First-principles data

| compound | symmetry | method | remark | volume per atom [Å^3/atom] | measured |
|---|---|---|---|---|---|
| SrMg5Sn2O | Cm | PBEsol | - | 21 | - |
| SrAl₂S₄ (strontium aluminum sulfide) | I422, no. 97 | SCAN | - | 23 | - |
| HfS₂Se₂V | Cm, no. 8 | r2SCAN+D3(BJ) | - | 21 | - |
| Cr3Si-type PtV₃ | - | r2SCAN+rVV10 | - | 14 | volume 13.89 Å³/atom (diffraction) |
| ZrW₂CrN₂ (zirconium tungsten chromium nitride) | P4mm, no. 99 | PBEsol | - | 12 | - |
| ordered ZrIn₀.₅Al₀.₃₇₅Ga₀.₁₂₅ | I4/mmm, no. 139 | r²SCAN | - | 21 | - |
| MnO₂ (manganese oxide) | I4/m, no. 87 | r²SCAN | not the ground state | 11 | volume 11.43 Å³/atom (diffraction) |
| NaTiIrSn intermetallic | F4̄3m, no. 216 | PBEsol | - | 16 | - |
| In₅GaP₆ (indium gallium phosphide) | C2, no. 5 | r2SCAN+D3(BJ) | - | 24 | - |
| HfNb₂P (hafnium niobium phosphide) | Cmcm, no. 63 | PET-OMat-S (machine-learned potential) | - | 18 | - |
| ordered Zn₀.₈Cd₀.₂S₀.₆Se₀.₄ | Immm, no. 71 | r²SCAN | - | 18 | - |
| ordered RbAl₀.₇₅In₀.₂₅BiH | P3m1, no. 156 | HSE06 | - | 29 | - |
| Ba₃GeO | Pnma, no. 62 | r2SCAN+D3(BJ) | - | 31 | - |
| SrCuAlN | P4/nmm | HSE06 | - | 17 | - |
| Hf₄NiSi (hafnium nickel silicide) | P4/mcc, no. 124 | r²SCAN | - | 18 | - |
| dehydroxylated pyrophyllite (Al₂O₁₁Si₄) | - | SevenNet-l3i5+D3(BJ) (machine-learned potential) | - | 13 | volume 13.02 Å³/atom (diffraction) |
| HfMoGe | Pnma | PET-OMat-S (machine-learned potential) | - | 17 | - |
| AgK₄Li₃S₈Ti₂ | P1, no. 1 | r²SCAN | - | 24 | - |
| Cd₂H₂O₃ | P3̄m1, no. 164 | HSE06+D3 | - | 11 | - |
| Cu3CdSn2O6 | P4mm | r2SCAN+rVV10 | - | 13 | - |
| ScAl₂N₃ (scandium aluminum nitride) | Cm, no. 8 | PBEsol | - | 12 | - |
| Nb₂PdSSe₅ | Cm, no. 8 | rVV10 | - | 23 | - |
| Sr₂CaMgCl₈ (strontium calcium magnesium chloride) | Immm, no. 71 | HSE06 | - | 29 | - |
| RhCo₃ intermetallic | P6₃/mmc, no. 194 | MACE-MPA-0 (machine-learned potential) | - | 12 | - |
| marcasite-type OsTe₂ | - | PET-MAD-S 1.6 (machine-learned potential) | - | 23 | OsTe2 (Pa-3): volume 21.81 Å³/atom (diffraction) |
| Ti₂Se (titanium selenide) | C2/m, no. 12 | PET-OMat-S (machine-learned potential) | - | 18 | Ti2Se (Pnnm): volume 16.46 Å³/atom (diffraction) |
| CuAgO2 | I4122 | N12 | - | 13 | CuAgO2 (R-3m): volume 12.39 Å³/atom (diffraction) |
| cubic NaNbO₃ | - | PBEsol | - | 12 | volume 12.24 Å³/atom (diffraction) |
| TiRu₄Si₃ (titanium ruthenium silicide) | Pmmm, no. 47 | r²SCAN | - | 13 | - |
| AsKNa₂O₄ | I4̄2m, no. 121 | LDA | - | 14 | - |
| LaScZnIn intermetallic | P4₂/mmc, no. 131 | PBEsol | - | 24 | - |
| La₃IrSn₃Ge₂ (lanthanum iridium tin germanide) | P6̄2m, no. 189 | r²SCAN | - | 25 | - |